* Mg5Pd (#123): DFT-r2SCAN density of states N(E) averaged over approximately E_F ± 0.2 eV 0.321 states/eV per atom
* Pb2OF2 (#137): DFT (LDA) calculated E_g^dir 3.048 eV
* B2 IrAl (#221): DFT-r2SCAN a-axis lattice constant 2.995 Å [experiment: a = 2.987 Å]
* BaAu3Si (#11), Sn dopant on a Si site (Sn_Si), 1 of 6 replaced: rev-vdW-DF2 (remark: doubtful: it includes the strain energy of another functional's geometry) substitutional energy 0.53 eV
* SrAu3Si2 (1 0 0) (#12), 14.6 Å slab: DFT-HSE06 electron work function 3.73 eV
* Cs2TcBr6 (1 1 1) (#225), 12.1 Å slab: DFT (LDA) density of states N(E) averaged over approximately E_F ± 0.2 eV 1.541 states/eV per atom
* Au3Cu2 (0 0 1) (#71), 22.5 Å slab: DFT-PBEsol density of states N(E) averaged over approximately E_F ± 0.2 eV 0.298 states/eV per atom
* Mg2Rh6C (#225), B dopant on a C site (B_C), 1 of 4 replaced: DFT-r2SCAN substitutional energy -0.75 eV
* Zr3NbC2N2 (11-20) (#166), 4.8 Å slab: DFT-HSE06 electron work function 3.01 eV
* MoPt2 (1 1 0) (#71), 9.0 Å slab: DFT-r2SCAN E_surf 2.08 J/m2
* ordered YGa0.75Al0.25 (#25), neutral Y-site vacancy (V_Y) (next to 2 Al and 5 Ga), 32-atom supercell, elemental reference states: DFT (LDA) (remark: doubtful: it includes the strain energy of another functional's geometry) defect formation energy 3.68 eV
* Zr2PdNiCu2Ga2 (#115), Al dopant on a Ga site (Al_Ga), 1 of 8 replaced: r²SCAN+rVV10 density of states N(E) averaged over approximately E_F ± 0.4 eV 0.392 states/eV per atom
* BaLaSi2 (#11), Sr dopant on a Ba site (Sr_Ba), 1 of 8 replaced: DFT-PBEsol substitutional energy 0.01 eV
* ordered Mg0.2Cd0.6Hg0.2Se0.2Te0.8 (#8): DFT-r2SCAN hole effective mass m_h* harmonically averaged over directions 0.224 mₑ, G_VRH 13.94 GPa, Hill-averaged Young's modulus 37.58 GPa, mixing enthalpy with respect to Imm2 Cd4HgSeTe4 and Imm2 Mg4HgSeTe4 5.606 meV atom⁻¹, ν_VRH 0.347, longitudinal wave velocity of the polycrystalline aggregate 3.243 km/s
* TiW2NbO8 (#25), Ta dopant on a W site (Ta_W) (site 2 of 2), 1 of 4 replaced: PBEsol+DMFT largest persistent d-electron local moment in the paramagnet 0.292 μB, maximum equal-time d-shell moment 1.471 μB
* TiNbCSn (P-6m2), neutral C vacancy, 32-atom cell: DFT-r2SCAN density of states N(E) averaged over approximately E_F ± 0.4 eV 0.565 states/eV per atom
* LaScNi4 (P6/mmm): vdW-DF-cx (remark: doubtful: it includes the strain energy of another functional's geometry) formation energy from the elements -0.28 eV/atom
* Rb3O4F (#139): DFT-HSE06 calculated VBM–CBM gap 0.00 eV
* NaMg2AlSe4 (#121): PET-MAD-S 1.6 (machine-learned potential) G_VRH 15.01 GPa, Hill-averaged Young's modulus 40.25 GPa, elastic modulus C11 64.15 GPa, elastic modulus C12 32.89 GPa, elastic modulus C13 37.43 GPa, elastic modulus C33 43.44 GPa
* AlP3 (#166): PET-OMAD-S (machine-learned potential) formation energy from the elements -0.25 eV/atom
* ordered Ga0.4Al0.6P0.2As0.8 (#160): DFT-r2SCAN a-axis lattice constant 3.983 Å, lattice parameter c 48.77 Å
* Mg3Cd2HgTe6 (#156), Bi dopant on a Hg site (Bi_Hg), 1 of 4 replaced: DFT-HSE06 calculated largest energy gap near the Fermi level 1.095 eV, calculated gap between the highest occupied and lowest unoccupied levels 0.000 eV
* ZnHgSe2 (Cm): Stillinger-Weber (force field) B_0 59 GPa
* ordered Cd0.4Zn0.6S0.2Se0.8 (#160), neutral Zn-site vacancy (V_Zn) (site 1 of 3), 30-atom supercell, elemental reference states: DFT-PBEsol (remark: doubtful) defect formation energy 3.22 eV